DFT results

beta-MoB | revPBE | computed band gap 0.0 eV; vs experiment: band gap 0 eV (β, metallic, no gap)
rutile SnO2 | PBEsol | volume 12 Å³ per atom; vs experiment: volume 11.92 Å³/atom (diffraction)
magnesium antimonide (Mg3Sb2) in P-3m1 | PBE (remark: doubtful: the gap is so narrow that the bands may be crossed or inverted) | computed smallest direct gap 1.045 eV
HgMg2SeTe2 in I-4m2 | PBEsol (remark: without LO-TO splitting) | highest zone-center phonon 273 cm⁻¹
MgCNi3 in Pm-3m, biaxial ε∥ = -3.6%, (001) plane | PW91 | volume 11 Å³ per atom
zincblende AlP in F-43m | PW91 | computed band gap 1.6 eV; vs experiment: band gap 2.45 eV (300 K, indirect absorption edge)
CaZnSbF in P4/nmm | PBEsol | bulk modulus 56 GPa
W-Nb-Mo compound WNbMo2 in Fm-3m | PBEsol | resistivity times mean free path, ρλ (mean over directions) 7.051 10⁻¹⁶ Ω m² | Poisson's ratio (Hill average) 0.306 | longitudinal speed of sound in a polycrystal 5.894 km/s | transverse speed of sound in a polycrystal 3.117 km/s | elastic Debye temperature 412.8 K
Li2SiO3 in Cmc21 | HSE06 | computed band gap 7.1 eV
Sc3AlN4 in I4/mmm | PET-OMAD-S (machine-learned potential) | elastic constant C44 174.3 GPa | Poisson's ratio (Hill average) 0.197 | longitudinal speed of sound in a polycrystal 10.03 km/s | transverse speed of sound in a polycrystal 6.161 km/s | elastic Debye temperature 923.7 K
hexagonal close-packed Zn, biaxial ε∥ = +1.2%, (0001) plane | PBEsol | mean Fermi velocity 12.96 10⁵ m/s | Drude plasma energy (mean over directions) 9.168 eV | Drude plasma energy (in the basal plane) 8.043 eV | Drude plasma energy (along c) 11.08 eV | resistivity times mean free path, ρλ (mean over directions) 8.771 10⁻¹⁶ Ω m² | resistivity times mean free path, ρλ (in the basal plane) 10.54 10⁻¹⁶ Ω m²; vs experiment: unstrained Zn (P63/mmc): plasma energy 10 eV, plasma energy 10.01 eV
NaNO2 in Imm2, biaxial ε∥ = +0.5%, (010) plane | r2SCAN | lattice constant b 5.370 Å | lattice constant c 5.525 Å | density 2.223 g/cm³ | mean distance to the nearest neighbour 1.556 Å | strain normal to the (010) plane -0.258 %; vs experiment: NaNO2 (Imm2): a = 3.518, b = 5.382, c = 5.535 Å (120 K, on the paper's own axes); unstrained NaNO2 (Imm2): density 2.17 g/cm³
ordered Sc0.5Al0.5N in P3m1, biaxial ε∥ = -1.5%, (0001) plane | PBE | computed band gap 3.0 eV
chalcopyrite-type LiPN2, at 15 gigapascals | PBEsol | lattice constant a 4.386 Å | lattice constant c 7.070 Å | density 3.220 g/cm³ | mean distance to the nearest neighbour 1.711 Å | shortest distance from P to its first shell of neighbours 1.621 Å | longest distance from P to its first shell of neighbours 1.621 Å; vs experiment: LiPN2 (chalcopyrite, I-42d) at ambient pressure: a = 4.567, c = 7.14 Å
Sc-Al compound Sc2Al in P63/mmc | r2SCAN | lowest optical phonon at the zone centre (negative if imaginary) 94.35 cm⁻¹ | resistivity from phonons at 300 K (in the basal plane) 106.8 μΩ cm | resistivity from phonons at 300 K (along c) 41.62 μΩ cm | electron-phonon coupling constant λ 0.565 | electrons' mean free path at 300 K 2.161 nm
AuCu3-type Pt3Y | PBE | density of states within about 0.2 eV of the Fermi level 0.695 states/eV per atom | mean Fermi velocity 3.989 10⁵ m/s
CaGaO in P4/nmm, on the lattice of CaGaN | r2SCAN | resistivity times mean free path, ρλ (along c) 35.30 10⁻¹⁶ Ω m²
SnPb2SSe2 in I4mm | r2SCAN | electron effective mass 0.32 electron masses
ordered Ta0.25Nb0.75P in C2 | PET-OMAD-S (machine-learned potential) | transverse speed of sound in a polycrystal 3.532 km/s | elastic Debye temperature 469.2 K
Au in Fm-3m | PBEsol | lattice constant a 4.082 Å | density 19.24 g/cm³ | mean distance to the nearest neighbour 2.886 Å | mean distance from Au to its 12 nearest neighbours 2.886 Å; vs experiment: a = 4.07 Å (cubic), density 19.3 g/cm³ (pure)
strontium gallium tin hydride (SrGaSnH) in P3m1, (0001) biaxial strain, ε∥ = +1.6%, ε⊥ = 0 | PBEsol | lowest optical phonon at the zone centre (negative if imaginary) 100.3 cm⁻¹
Ba in Im-3m, at 1.5 gigapascals | LDA | volume 48 Å³ per atom; vs experiment: Ba (Im-3m) at ambient pressure: volume 63.44 Å³/atom (300 K, diffraction)
ordered Ga0.5Al0.5Sb in P-4m2, biaxial ε∥ = +0.75%, (001) plane | PBEsol | lattice constant a 4.379 Å | lattice constant c 6.089 Å | density 4.840 g/cm³ | mean distance to the nearest neighbour 2.664 Å | shortest distance from Ga to its first shell of neighbours 2.661 Å | longest distance from Ga to its first shell of neighbours 2.661 Å
Ti-Ta-Cu compound TiTaCu2 in P-6m2 | SevenNet-0 (machine-learned potential) | elastic constant C11 128.0 GPa | elastic constant C12 155.1 GPa | elastic constant C13 112.8 GPa | elastic constant C33 179.1 GPa | elastic constant C44 40.32 GPa
zinc-blende BP in F-43m, at 5 GPa | r2SCAN | volume 11 Å³ per atom; vs experiment: BP (F-43m) at ambient pressure: volume 11.68 Å³/atom (diffraction)
Ti-W-Ru-Ir compound TiWRuIr in P4mm | r2SCAN | resistivity times mean free path, ρλ (in the basal plane) 7.484 10⁻¹⁶ Ω m² | resistivity times mean free path, ρλ (along c) 28.99 10⁻¹⁶ Ω m²
wurtzite AlN in P63mc, at 2 GPa | PBEsol on HSE06 bands+SOC | electron mobility at 300 K (mean over directions) 739.2 cm²/(V s) | electron mobility at 300 K (in the basal plane) 859.7 cm²/(V s) | electron mobility at 300 K (along c) 498.4 cm²/(V s) | hole mobility at 300 K (mean over directions) 67.93 cm²/(V s) | hole mobility at 300 K (in the basal plane) 27.14 cm²/(V s) | hole mobility at 300 K (along c) 149.5 cm²/(V s); vs experiment: AlN (P63mc) at ambient pressure: electron mobility 426 cm²/(V s), hole mobility 14 cm²/(V s) (298 K); AlN (wurtzite, P63mc) at ambient pressure: hole mobility 14 cm²/(V s) (highest value)
HfNbN in P3m1 | MACE-MPA-0 (machine-learned potential) | lowest optical phonon at the zone centre (negative if imaginary) 129.2 cm⁻¹
Cs-Au compound CsAu2 in P6/mmm | PBE+D3 | volume 34 Å³ per atom
NaCl-type CaTe, biaxial ε∥ = -1%, (001) plane | r2SCAN | energy relative to the unstrained cell 2.247 meV/atom | mean in-plane stress, positive in tension -1.072 GPa
strontium yttrium tantalum oxide (Sr2YTaO6) in I4/m | vdW-DF-C09 | computed band gap 3.8 eV; vs experiment: Sr2YTaO6 (P21/c): band gap 4.7 eV (powder, diffuse reflectance)
hcp Ag, initially HCP | EAM (force field) | volume 17 Å³ per atom; vs experiment: volume 17.81 Å³/atom (diffraction)